Computed values

Formula; Symmetry; Theory; Remark; Result; experiment
rock-salt BrK; Fm-3m; PBEsol; without LO-TO splitting; top optical phonon 112 cm⁻¹; BrK (Fm-3m): highest zone-centre phonon = 115 cm⁻¹ (film, far-infrared transmission)
bytízite (Cu₃SbSe₃); -; HSEsol; -; theoretical least direct gap 1.62 eV; -